Simulation summary

hexagonal Pt2 Si3 [P6$_{3}$/mmc] by r²SCAN → lattice parameter along the a axis 3.910 Å, lattice parameter c 12.02 Å, calculated density 9.904 g/cc, mean nearest-neighbour distance 2.463 Å, minimum distance from Pt to its nearest neighbors 2.420 Å, longest Pt–neighbour distance in the first coordination sphere 2.715 Å; vs measured: Pt2 Si3 (P63/mmc): a = 3.841, c = 11.924 Å (film, X-ray diffraction)
orthorhombic Cs2 F3 I1 Pd1 [Amm2] by HSE06 → lattice parameter along the a axis 4.226 Å, lattice parameter b 11.12 Å, lattice parameter c 8.265 Å, calculated density 4.755 g/cc, mean nearest-neighbour distance 2.376 Å
orthorhombic Al2 Ge1 P4 Sn1 [Fmm2] by r²SCAN → lattice parameter along the a axis 7.714 Å, lattice parameter b 9.130 Å, lattice parameter c 9.663 Å, calculated density 3.604 g/cc, mean nearest-neighbour distance 2.378 Å
tetragonal Mn1 Ni1 P1 [P4/nmm] by PBEsol → lattice parameter along the a axis 3.371 Å, lattice parameter c 5.810 Å, calculated density 7.275 g/cc, mean nearest-neighbour distance 2.212 Å
Mn2FeSn3 [Cmmm] by PBEsol → lattice parameter along the a axis 5.290 Å, lattice parameter b 9.072 Å, lattice parameter c 4.395 Å, calculated density 8.217 g/cc, mean nearest-neighbour distance 2.640 Å
C6H7FO3 [P1], at 4 GPa by HSE06+D3 → lattice parameter along the a axis 4.876 Å, lattice parameter b 4.941 Å, lattice parameter c 5.801 Å, calculated density 2.014 g/cc, mean nearest-neighbour distance 1.161 Å, minimum distance from C to its nearest neighbors 1.081 Å; vs measured: C6H7FO3 (P1): a = 5.172, b = 5.281, c = 6.082 Å (150 K, X-ray diffraction, on the paper's own axes)
trigonal Al2 Fe7 [P$\bar{3}$m1] by PBEsol → lattice parameter along the a axis 4.009 Å, lattice parameter c 7.331 Å, calculated density 7.241 g/cc, mean nearest-neighbour distance 2.393 Å, longest Fe–neighbour distance in the first coordination sphere 2.844 Å
rhombohedral F6 Pb1 Rh1 [R$\bar{3}$m] by r²SCAN → lattice parameter along the a axis 7.248 Å, lattice parameter c 7.018 Å, calculated density 6.617 g/cc, mean nearest-neighbour distance 2.013 Å
monoclinic Al2 As2 Ga3 N3 [C2], biaxially strained by -1.5% in the (001) plane by HSE06 → lattice parameter along the a axis 10.63 Å, lattice parameter b 4.834 Å, lattice parameter c 7.750 Å, calculated density 5.251 g/cc, mean nearest-neighbour distance 2.030 Å, minimum distance from Ga to its nearest neighbors 1.977 Å
monoclinic Co1 Sc5 [C2/m], biaxially strained by -0.5% in the (001) plane by r²SCAN → lattice parameter along the a axis 11.03 Å, lattice parameter b 3.261 Å, lattice parameter c 7.721 Å, calculated density 3.656 g/cc, mean nearest-neighbour distance 2.764 Å, minimum distance from Co to its nearest neighbors 2.604 Å
MgZrNi2 [Fm-3m] by r²SCAN → lattice parameter along the a axis 6.208 Å, calculated density 6.467 g/cc, mean nearest-neighbour distance 2.688 Å
trigonal Hf1 S6 V1 Zr1 [P312] by r2SCAN+D3(BJ) → lattice parameter along the a axis 6.116 Å, lattice parameter c 5.755 Å, calculated density 4.569 g/cc, mean nearest-neighbour distance 2.436 Å
trigonal C2 Cs1 Pt1 Rb1 [P3m1] by HSE06 → lattice parameter along the a axis 5.585 Å, lattice parameter c 5.221 Å, calculated density 5.150 g/cc, mean nearest-neighbour distance 2.208 Å
Nb2Sn3Ge [Fdd2] by r²SCAN → lattice parameter along the a axis 5.665 Å, lattice parameter b 18.44 Å, lattice parameter c 9.843 Å, calculated density 7.942 g/cc, mean nearest-neighbour distance 2.817 Å, minimum distance from Ge to its nearest neighbors 2.735 Å
orthorhombic tungsten tetraboride (WB$_{4}$) [Immm] by r²SCAN → lattice parameter along the a axis 2.976 Å, lattice parameter b 4.972 Å, lattice parameter c 5.771 Å, calculated density 8.832 g/cc, mean nearest-neighbour distance 1.873 Å, minimum distance from B to its nearest neighbors 1.790 Å; vs measured: WB4 (P63/mmc): density 10.158 g/cm³
triclinic Ag1 Au3 O4 [P$\bar{1}$], P$\bar{1}$ atomic arrangement with 57% mixed pairs by r²SCAN → lattice parameter along the a axis 6.619 Å, lattice parameter b 6.659 Å, lattice parameter c 6.768 Å, calculated density 10.20 g/cc, mean nearest-neighbour distance 2.013 Å
trigonal Hg3 Mg5 S7 Se1 [P3m1] by r²SCAN → lattice parameter along the a axis 4.112 Å, lattice parameter c 26.58 Å, calculated density 4.382 g/cc, mean nearest-neighbour distance 2.480 Å, minimum distance from Se to its nearest neighbors 2.526 Å, longest Se–neighbour distance in the first coordination sphere 2.667 Å
orthorhombic Sc2 Se1 Si1 [Cmcm] by r²SCAN → lattice parameter along the a axis 3.885 Å, lattice parameter b 21.07 Å, lattice parameter c 3.761 Å, calculated density 4.249 g/cc, mean nearest-neighbour distance 2.668 Å
trigonal C3 Si2 Sn7 [P3m1], at p = 4 GPa by r²SCAN → lattice parameter along the a axis 3.254 Å, lattice parameter c 26.22 Å, calculated density 6.377 g/cc, mean nearest-neighbour distance 2.329 Å, minimum distance from Sn to its nearest neighbors 2.083 Å, longest Sn–neighbour distance in the first coordination sphere 3.619 Å
tetragonal pentatungsten trisilicide, biaxially strained by +1.6% in the (110) plane by r²SCAN → lattice parameter along the a axis 9.647 Å, lattice parameter c 5.014 Å, calculated density 14.29 g/cc, mean nearest-neighbour distance 2.528 Å, minimum distance from W to its nearest neighbors 2.505 Å, longest W–neighbour distance in the first coordination sphere 3.260 Å; vs measured: unstrained W5Si3 (I4/mcm): density 14.4 g/cm³ (298 K); unstrained W5Si3 (tetragonal, I4/mcm): a = 9.54, c = 4.93 Å
rhombohedral La2 O6 Sn1 Sr1 [R3], R3 atomic arrangement with 67% mixed pairs by HSE06 (remark: doubtful: a label or description may not fit the structure that was computed) → lattice parameter along the a axis 6.097 Å, lattice parameter c 14.48 Å, calculated density 6.200 g/cc, mean nearest-neighbour distance 2.180 Å
orthorhombic Ca2 O3 Ta1 [Immm], at p = 16 GPa by r²SCAN → lattice parameter along the a axis 3.024 Å, lattice parameter b 4.486 Å, lattice parameter c 10.03 Å, calculated density 7.540 g/cc, mean nearest-neighbour distance 2.232 Å, minimum distance from Ca to its nearest neighbors 2.243 Å
triclinic Ag2 Si1 Sn1 Te4 [P1], +1.5% axial strain in the [010] direction by PBEsol → lattice parameter along the a axis 6.867 Å, lattice parameter b 7.138 Å, lattice parameter c 9.815 Å, calculated density 6.037 g/cc, mean nearest-neighbour distance 2.627 Å, minimum distance from Te to its nearest neighbors 2.478 Å
monoclinic Al7 As7 In1 P1 [Cm], biaxially strained by -1.5% in the (100) plane by r²SCAN → lattice parameter along the a axis 13.48 Å, lattice parameter b 3.969 Å, lattice parameter c 13.75 Å, calculated density 3.936 g/cc, mean nearest-neighbour distance 2.426 Å, minimum distance from P to its nearest neighbors 2.362 Å
orthorhombic Al1 Fe2 Ge1 [Fmm2], non-spin-polarized by PBEsol → lattice parameter along the a axis 5.675 Å, lattice parameter b 11.35 Å, lattice parameter c 11.32 Å, calculated density 7.702 g/cc, mean nearest-neighbour distance 2.426 Å
Ni3Co [P63/mmc] by PBEsol → lattice parameter along the a axis 4.898 Å, lattice parameter c 4.003 Å, calculated density 9.386 g/cc, mean nearest-neighbour distance 2.441 Å, minimum distance from Ni to its nearest neighbors 2.439 Å, longest Ni–neighbour distance in the first coordination sphere 2.458 Å
orthorhombic Co2 Fe2 Mn3 [Fmmm], at p = 1.5 GPa by r²SCAN → lattice parameter along the a axis 2.970 Å, lattice parameter b 4.167 Å, lattice parameter c 28.62 Å, calculated density 7.396 g/cc, mean nearest-neighbour distance 2.454 Å, minimum distance from Fe to its nearest neighbors 2.405 Å
Zr3Se2Te4 [P-3m1], -1.5% biaxial strain in the (0001) plane by r2SCAN+D3(BJ) → lattice parameter along the a axis 3.849 Å, lattice parameter c 19.87 Å, calculated density 6.137 g/cc, mean nearest-neighbour distance 2.822 Å, minimum distance from Se to its nearest neighbors 2.705 Å, longest Se–neighbour distance in the first coordination sphere 2.705 Å
triclinic As4 Co1 P4 Rh3 [P1] by r²SCAN → lattice parameter along the a axis 5.885 Å, lattice parameter b 5.891 Å, lattice parameter c 5.940 Å, calculated density 6.944 g/cc, mean nearest-neighbour distance 2.298 Å
tetragonal Bi1 Ni1 Pd6 [P4/mmm], -1% axial strain in the [001] direction by PBEsol → lattice parameter along the a axis 3.993 Å, lattice parameter c 7.624 Å, calculated density 12.38 g/cc, mean nearest-neighbour distance 2.706 Å, minimum distance from Pd to its nearest neighbors 2.667 Å, longest Pd–neighbour distance in the first coordination sphere 2.857 Å
rhombohedral Sb1 Sc2 Se1 [R$\bar{3}$m] by PBEsol → lattice parameter along the a axis 3.940 Å, lattice parameter c 19.59 Å, calculated density 5.497 g/cc, mean nearest-neighbour distance 2.768 Å
CaAg2Se2 [P-3m1] by r²SCAN → lattice parameter along the a axis 4.336 Å, lattice parameter c 7.122 Å, calculated density 5.925 g/cc, mean nearest-neighbour distance 2.795 Å